First-principles data

monoclinic magnesium titanium trioxide in No. 12 by PBE → ΔH$_{f}$ -2.9 eV per atom [observed: MgTiO3 (R-3): formation enthalpy = -1570 kJ/mol (298 K, Kubaschewski's thermochemical tables)]
hexagonal ordered W$_{0.5}$Mo$_{0.5}$S$_{2}$ in No. 187 by PBE+D3(BJ) → bulk elastic modulus 64 GPa
W3Ge2Si4 in C2/m, (100) surface, 17.9 Å film by PBEsol → specific surface energy 2.7 J/m²
monoclinic zinc(II) sulfide in No. 8, S-site Cl (Cl$_{S}$) (site 4 of 5), 1 out of 15 by vdW-DF-cx (remark: doubtful: it includes the strain energy of another functional's geometry) → substitution energy E$_{sub}$ 1.8 eV
Ag3As in P63/mmc, (0001) surface, 7.2 Å film by r²SCAN → density of electronic states g(E) within roughly 0.2 eV on either side of the Fermi level 0.322 states/eV per atom
CdS in I-4m2, neutral S interstitial, under -0.5% of biaxial strain in the (001) plane, 32-atom cell, S-rich by PBE+D3(BJ) (remark: doubtful: it includes the strain energy of another functional's geometry) → formation energy 1.1 eV
monoclinic Ag$_{2}$Cu$_{3}$Al$_{5}$ in No. 12 by PBE → ΔH$_{f}$ -0.1 eV per atom
Ni3Sn-type Mg$_{0.75}$Cd$_{0.25}$, (0001) face, 10.2 Å thick film by MACE-MPA-0 (machine-learned potential) → specific surface energy 0.6 J/m²
Ba2SrTi3O9 in Pm, neutral Ba vacancy, 30-atom cell by HSE06 → computed width of the largest electronic gap close to E$_{F}$ 2.732 eV, computed energy gap between occupied and unoccupied states 0.000 eV, maximum local spin moment 0.416 Bohr magnetons
HfTiC2 in R-3m, Ta substituting for Ti, 1 in 7 by PBE → density of electronic states g(E) within roughly 0.4 eV on either side of the Fermi level 0.164 states/eV per atom
indium monoantimonide, (110) face, 13.7 Å thick film by LDA → valence band maximum below the vacuum level 4.7 eV [observed: ionisation energy = 4.77 eV (single crystal, (110) face, 300 K, p-type, 5e14 cm-3, photoelectric emission)]
monoclinic ordered TiGe$_{0.5}$Si$_{1.5}$ in No. 13, (001) face, 8.6 Å thick film by r²SCAN (remark: doubtful: it includes the strain energy of another functional's geometry) → specific surface energy 1.9 J/m²
monoclinic ordered Hf$_{0.5}$Zr$_{0.25}$Ti$_{0.25}$N in No. 10, N-site O (O$_{N}$) (next to 3 Hf, 2 Ti and 1 Zr), x_O = 6.25% by PBEsol → density of electronic states g(E) within roughly 0.4 eV on either side of the Fermi level 0.359 states/eV per atom
trigonal CoPd in No. 164, (10$\bar{1}$0) face, 9.1 Å thick film by LDA → ⟨d$_{NN}$⟩ 2.436 Å, film thickness t from the outermost nuclear positions 7.652 Å, smallest interatomic separation 2.341 Å
CoPtNi in Imm2, (010) surface, 3.6 Å film by vdW-DF-cx → density of electronic states g(E) within roughly 0.2 eV on either side of the Fermi level 1.652 states/eV per atom, spin polarization ratio near the Fermi energy -77.74 %, maximum local spin moment 1.967 Bohr magnetons
tetragonal LaCrAsS in No. 129, neutral antisite Cr on the As sublattice (Cr$_{As}$), supercell size: 32 atoms, reference: pure elements by MACE-MPA-0 (machine-learned potential) → formation energy 3.2 eV